DFT results

Task: estimate the HSE06 result for Ca$_4$Cl$_5$P (space group C2/m) (remark: without LO-TO splitting).
Answer: highest-frequency Γ mode without LO–TO splitting 296 1/cm

Task: estimate the MACE-MPA-0 (machine-learned potential) result for CuO (space group P42/mmc).
Answer: V/N 11.2 Å³ per atom
As measured, CuO (C2/c) has a volume of 9.85 Å³/atom (diffraction).

Q: What does HISS give for TaNbAsSb (space group Pc)?
A: The V/N is 18.9 Å³ per atom.

Q: What does r2SCAN give for CdHgS$_3$SeZn$_2$ (space group Amm2) ((100) biaxial strain, ε = +1.5%)?
A: The lowest ω$_{opt}$(Γ) (< 0 if imaginary) is 28.44 1/cm.

Q: What does PBEsol give for La$_2$NiTe (space group R$\bar{3}$m) (with the lattice vectors of La$_2$PtTe)?
A: The theoretical electronic band gap is 0.00 eV.

Q: What does TPSS give for Si$_6$WZr$_2$ (space group C222)?
A: The electronic DOS in a window of about ±0.2 eV centered on the Fermi energy is 0.240 states/eV per atom.

Task: estimate the PBEsol result for CaCu$_2$Se$_4$Si (space group I$\bar{4}$2m).
Answer: formation energy per atom -0.66 eV/atom

Q: What does DD-PBE0 give for MgS$_4$Se$_2$Zn$_5$ (space group P3m1) ((0001) biaxial strain, ε = +2%)?
A: The theoretical electronic band gap is 2.92 eV.

Task: estimate the PBEsol result for MoRh$_2$ (space group P6$_3$/mmc).
Answer: in-plane ρλ product 10.06 10⁻¹⁶ Ω m², ρ$_{0λ}$ along c 12.23 10⁻¹⁶ Ω m², polycrystalline Poisson's ratio ν (Hill average) 0.366, longitudinal wave speed c$_L$ in a polycrystal 5.843 km s⁻¹, transverse acoustic velocity v$_T$ in polycrystalline form 2.686 km s⁻¹ and Debye temperature derived from elastic moduli 371.3 K

Task: estimate the PBEsol result for Cu$_4$S$_3$TeTi (space group Cm).
Answer: m$_e$* 0.65 m_0

Q: What does rVV10 give for Hg$_7$Se$_2$Te$_5$ (space group R3m)?
A: The theoretical electronic band gap is 0.00 eV.

Task: estimate the SevenNet-l3i5 (machine-learned potential) result for Al$_2$AsIn$_3$Sb$_4$ (space group R3m) ((0001) biaxial strain, ε = -0.5%).
Answer: lowest ω$_{opt}$(Γ) (< 0 if imaginary) 22.99 1/cm